Calculated properties

compound & space group & system & method & remark & result & lab value \\
\hline
orthorhombic Mo2 Nb1 W2 & Fmm2, #42 & (010) face, d$_{slab}$ = 6.7 Å & AM05 & - & work function 4.43 eV & - \\
CdI2-type FeBr2 & P-3m1 & sheet, 1 layer & LDA & - & density of states within about 0.2 eV of the Fermi level 1.004 states/eV per atom; spin polarisation near the Fermi level -100 %; largest spin moment on one atom 3.340 μB & - \\
monoclinic S1 Se3 W2 & Cm, #8 & 2D form, thickness 1 layer & LDA & - & mean electron effective mass 0.36 electron masses & - \\
orthorhombic N2 O1 Si2 & Cmc2$_{1}$, #36 & - & GGA-PBE & - & lattice constant a 8.998 Å; lattice constant b 5.560 Å; lattice constant c 4.909 Å; density 2.709 g/cm³; mean distance to the nearest neighbour 1.685 Å; shortest distance between two atoms 1.649 Å & a = 8.872, b = 5.492, c = 4.849 Å (diffraction, on the paper's own axes), density = 2.8 g/cm³ (theoretical (fully dense) density) \\
cubic Co & Fm$\bar{3}$m, #225 & $\mathrm{Au_{Co}}$, 1 in every 27 substituted & GGA-PBE & - & lattice constant a 3.547 Å; mean distance from the doped site to its 12 nearest neighbours 2.580 Å; change in volume per atom 2.502 % & - \\
BiSbI6 & P312 & sheet, 2 layers & PBE+D3(BJ) & - & cleavage energy 0.21 J/m² & - \\
HfNBr & Pmmn & - & HSE06@PBE & - & computed smallest direct gap 3.330 eV & - \\
trigonal Ga1 In3 S1 Se3 & P3m1, #156 & $\mathrm{In_{Se}}^{×}$ (site 3 of 3), supercell size: 32 atoms & r2SCAN+D3(BJ) & - & mean outward shift of the defect site's first shell of neighbours -0.069 Å; largest shift of a host atom 0.086 Å & - \\
Pt1 Se6 Sn1 Zr1 & - & 2D form & RPBE & - & ionization potential 5.51 eV & - \\
GaAl5As4Sb2 & P1 & neutral Ga-on-Sb antisite (next to 3 Al and 1 Ga), 24-atom cell, from the pure elements & SCAN & doubtful: it includes the strain energy of another functional's geometry & formation energy 1.71 eV & - \\
RuNi & P4/mmm & (110) surface, 5.4 Å film & LDA & - & density of states within about 0.2 eV of the Fermi level 1.651 states/eV per atom & - \\
trigonal Hf2 N6 W3 Zr1 & P3, #143 & - & GGA-PBE & - & density of states within about 0.4 eV of the Fermi level 0.162 states/eV per atom; energy of mixing from HfWN2 and ZrWN2 in the P-6 structure 1.592 meV/atom & - \\
InAs & - & (110) film, about 11 Å thick, with Sb for the outermost As & r²SCAN & - & computed band gap 0.71 eV & - \\
delta′-Ti$_{2}$N & I4$_{1}$/amd, #141 & $\mathrm{C_{N}}$, dopant: C, 10% & GGA-PBEsol & - & lattice constant a 4.115 Å; lattice constant c 8.789 Å; mean distance from the doped site to its 6 nearest neighbours 2.069 Å; change in volume per atom 0.604 % & - \\
rhombohedral Na1 Sb1 Te2 & R$\bar{3}$m, #166 & $\mathrm{Cu_{i}}^{×}$, supercell size: 28 atoms & PW91 & doubtful & net spin moment of the cell 0.005 μB; largest spin moment on one atom 0.000 μB & - \\
zinc-blende GaP & F-43m & neutral Ga vacancy, 32-atom cell & r2SCAN+D3(BJ)-ATM & doubtful: the moment doesn't fit the electron count, so bands are partly filled on this k-mesh & net spin moment of the cell 1.889 μB; largest spin moment on one atom 0.201 μB & - \\